{"formula": "K2CuCl2F2", "sg": "Cmce", "xc": "r²SCAN", "volume [Å³ per atom]": 20}
{"formula": "Fe2VBr8", "sg": "C2/m", "xc": "r2SCAN+U+rVV10", "volume [Å³ per atom]": 29}
{"formula": "Sr2Ni4SbAs3", "sg": "P-4m2", "xc": "r²SCAN", "volume [Å³ per atom]": 18}
{"formula": "VNiRuGa", "sg": "I-4m2", "xc": "r²SCAN", "volume [Å³ per atom]": 13}
{"formula": "C13H14Cl2N2Zn", "sg": "P2_1/m", "xc": "r2SCAN+rVV10", "volume [Å³ per atom]": 10}
{"formula": "LiInBr4", "sg": "P-42c", "xc": "r2SCAN+rVV10", "volume [Å³ per atom]": 31}
{"formula": "C12H12Br2MnN4O2", "sg": "C2/c", "xc": "r2SCAN+rVV10", "volume [Å³ per atom]": 11}
{"formula": "CsFeS2", "sg": "Immm", "xc": "r2SCAN+rVV10", "volume [Å³ per atom]": 28, "observed": "volume = 28.79 Å³/atom (diffraction)"}
{"formula": "CrCm6Si2S14", "sg": "P3", "xc": "r²SCAN", "volume [Å³ per atom]": 22}
{"formula": "Y2ZnB2", "sg": "Cmmm", "xc": "r²SCAN", "volume [Å³ per atom]": 17}
{"formula": "Ba2InAl", "sg": "Imm2", "xc": "r²SCAN", "volume [Å³ per atom]": 36}
{"formula": "TiCu4Al", "sg": "Cmmm", "xc": "r²SCAN", "volume [Å³ per atom]": 13}
{"formula": "La2MgPd3Ga4", "sg": "P-4m2", "xc": "r²SCAN", "volume [Å³ per atom]": 20}
{"formula": "KSrAsCl6", "sg": "P312", "xc": "r2SCAN+rVV10", "volume [Å³ per atom]": 31}
{"formula": "Co2TiSn", "sg": "P6_3/mmc", "xc": "r²SCAN", "volume [Å³ per atom]": 14, "observed": "Co2TiSn (Fm-3m): volume = 14.02 Å³/atom (diffraction)"}
{"formula": "Cs3Np2OCl10", "sg": "C2/m", "xc": "r2SCAN+U", "volume [Å³ per atom]": 35}
{"formula": "HfVTe4", "sg": "C2/m", "xc": "r2SCAN+rVV10", "volume [Å³ per atom]": 28}
{"formula": "AgAu5Zn3", "sg": "P6_3/mcm", "xc": "r²SCAN", "volume [Å³ per atom]": 16}
{"formula": "Mn2Rh3Sn", "sg": "Cmmm", "xc": "r²SCAN", "volume [Å³ per atom]": 15}
{"formula": "Zr9Nb4O3", "sg": "P6_3/mmc", "xc": "r²SCAN", "volume [Å³ per atom]": 18}
{"formula": "Nb2Mn3Co", "sg": "R-3m", "xc": "r²SCAN", "volume [Å³ per atom]": 14}
{"formula": "Nd2ThPN5", "sg": "I4/mcm", "xc": "r²SCAN", "volume [Å³ per atom]": 13}
{"formula": "Tl5I6", "sg": "C2/m", "xc": "r2SCAN+rVV10", "volume [Å³ per atom]": 42}
{"formula": "Cu2Au3Ga", "sg": "Cmmm", "xc": "r²SCAN", "volume [Å³ per atom]": 15}